First-principles data

SevenNet-0 (machine-learned potential) run on orthorhombic Cu2TiTe3 (space group Imm2) finished: mean atomic volume = 27.8 Å^3/atom; vs observed: Cu2TiTe3 (C2/m): volume 22.98 Å³/atom (diffraction)
r2SCAN+D4 run on isokite (CaMgPO4F), [100], [010] shear strain component = +3.38% finished: calculated bandgap energy = 6.61 eV
DFT-PBEsol run on tetragonal LiSrP (space group P4/nmm) (remark: doubtful) finished: static dielectric constant = 20.4
BEEF-vdW run on tetragonal Hf3VC2N2 (space group P4mm) (remark: doubtful: the cell isn't fully relaxed) finished: formation energy from the elements = -1.13 eV per atom